DFT results

r²SCAN run on monoclinic Ta₂O₅ (tantalum pentoxide) in Cm, monoclinic finished: lattice constant a = 12.67 Å, b-axis length = 7.003 Å, lattice parameter c = 7.166 Å, crystal density = 8.156 g cm⁻³, mean distance to the closest neighbouring atom = 1.939 Å, conventional-cell β = 121.9 deg [expt.: Ta2O5 (phase not stated): density 8.02 g/cm³]
PBEsol run on Ta2Nb2Mo2C3 in C2/m, -3% biaxial strain in the (001) plane finished: lattice constant a = 10.72 Å, b-axis length = 2.989 Å, lattice parameter c = 7.282 Å, crystal density = 11.32 g cm⁻³, mean distance to the closest neighbouring atom = 2.106 Å, distance from molybdenum to the closest atom in its first coordination shell = 2.100 Å
r²SCAN run on NaAu3S2 in C2/m finished: lattice constant a = 16.99 Å, b-axis length = 4.408 Å, lattice parameter c = 8.312 Å, crystal density = 8.050 g cm⁻³, mean distance to the closest neighbouring atom = 2.413 Å, conventional-cell β = 116.0 deg
PBE run on hexagonal lanthanum oxide in P3̄m1, trigonal, -1% uniaxial deformation along [0001] finished: lattice constant a = 3.947 Å, lattice parameter c = 6.121 Å, crystal density = 6.550 g cm⁻³, mean distance to the closest neighbouring atom = 2.444 Å, distance from oxygen to the closest atom in its first coordination shell = 2.371 Å, longest center-to-vertex distance in the O coordination polyhedron = 2.734 Å [expt.: unstrained La2O3 (P-3m1): density 6.51 g/cm³ (theoretical full density); unstrained La2O3 (hexagonal, P-3m1): a = 3.938, c = 6.136 Å (precipitate in Ti alloy)]
PBE+D3(BJ) run on InGa3Se4 in Cm, +1.5% uniaxial strain along [100] finished: lattice constant a = 16.51 Å, b-axis length = 3.831 Å, lattice parameter c = 6.648 Å, crystal density = 5.108 g cm⁻³, mean distance to the closest neighbouring atom = 2.498 Å, distance from indium to the closest atom in its first coordination shell = 2.592 Å
PBEsol run on tetragonal K₃TaNb₂O₉ in P4mm, tetragonal finished: lattice constant a = 3.978 Å, lattice parameter c = 12.08 Å, crystal density = 5.453 g cm⁻³, mean distance to the closest neighbouring atom = 2.111 Å, distance from oxygen to the closest atom in its first coordination shell = 1.891 Å, longest center-to-vertex distance in the O coordination polyhedron = 2.135 Å
PBE run on monoclinic Sc₆InN₇ in C2/m, monoclinic finished: lattice constant a = 10.16 Å, b-axis length = 4.534 Å, lattice parameter c = 7.182 Å, crystal density = 4.893 g cm⁻³, mean distance to the closest neighbouring atom = 2.213 Å, conventional-cell β = 98.10 deg
PBE run on α-quartz SiO2 in P3221, -1% biaxial strain in the (0001) plane finished: lattice constant a = 4.979 Å, lattice parameter c = 5.528 Å, crystal density = 2.522 g cm⁻³, mean distance to the closest neighbouring atom = 1.625 Å, distance from oxygen to the closest atom in its first coordination shell = 1.625 Å, longest center-to-vertex distance in the O coordination polyhedron = 1.628 Å [expt.: unstrained SiO2 (low quartz (α-quartz), P3121): a = 4.913 Å; unstrained SiO2 (quartz (low), P3121): density 2.66 g/cm³ (X-ray density)]
PBE+D3(BJ) run on trigonal AgAuBr₂ in P3m1, trigonal, pressure: 1 GPa finished: lattice constant a = 4.159 Å, lattice parameter c = 13.54 Å, crystal density = 7.604 g cm⁻³, mean distance to the closest neighbouring atom = 2.741 Å, distance from gold to the closest atom in its first coordination shell = 2.787 Å, longest center-to-vertex distance in the Au coordination polyhedron = 2.846 Å
r²SCAN run on C54-titanium disilicide, pressure: 6 GPa finished: lattice constant a = 4.722 Å, b-axis length = 8.114 Å, lattice parameter c = 8.437 Å, crystal density = 4.276 g cm⁻³, mean distance to the closest neighbouring atom = 2.502 Å, distance from silicon to the closest atom in its first coordination shell = 2.494 Å [expt.: TiSi2 (Fddd): a = 4.8, b = 8.268, c = 8.552 Å (diffraction, on the paper's own axes); TiSi2 (orthorhombic, Fddd) at ambient pressure: density 4.02 g/cm³ (293 K)]
PBEsol run on tetragonal Ta₅Ti₂Ru₇ in P4/mmm, tetragonal, (001)-plane biaxial strain: -0.75% finished: lattice constant a = 3.021 Å, lattice parameter c = 23.02 Å, crystal density = 13.49 g cm⁻³, mean distance to the closest neighbouring atom = 2.670 Å, distance from tantalum to the closest atom in its first coordination shell = 2.663 Å, longest center-to-vertex distance in the Ta coordination polyhedron = 3.409 Å
LDA run on trigonal Pt₂HgSe₃ in P3̄m1, trigonal finished: lattice constant a = 7.345 Å, lattice parameter c = 5.199 Å, crystal density = 11.32 g cm⁻³, mean distance to the closest neighbouring atom = 2.512 Å [expt.: a = 7.348, c = 5.295 Å (jacutingaite, powder X-ray diffraction), density 10.9 g/cm³ (jacutingaite, synthetic)]
PBEsol run on TiPdSi2 in Pmn21 finished: lattice constant a = 3.911 Å, b-axis length = 5.724 Å, lattice parameter c = 5.042 Å, crystal density = 6.194 g cm⁻³, mean distance to the closest neighbouring atom = 2.529 Å, distance from silicon to the closest atom in its first coordination shell = 2.508 Å
PBE run on orthorhombic Tm₂CrPtGe₂ in Pmmn, orthorhombic finished: lattice constant a = 4.283 Å, b-axis length = 13.97 Å, lattice parameter c = 7.705 Å
r²SCAN run on orthorhombic BaCaTi₂O₆ in Amm2, orthorhombic, (001)-plane biaxial strain: -0.5% finished: lattice constant a = 7.779 Å, b-axis length = 5.550 Å, lattice parameter c = 5.636 Å, crystal density = 5.037 g cm⁻³, mean distance to the closest neighbouring atom = 2.037 Å, distance from barium to the closest atom in its first coordination shell = 2.760 Å
PBEsol run on tetragonal NbZrO₄ in P4/mmm, tetragonal finished: lattice constant a = 3.553 Å, lattice parameter c = 4.971 Å, crystal density = 6.567 g cm⁻³, mean distance to the closest neighbouring atom = 2.157 Å, distance from oxygen to the closest atom in its first coordination shell = 2.152 Å, longest center-to-vertex distance in the O coordination polyhedron = 2.543 Å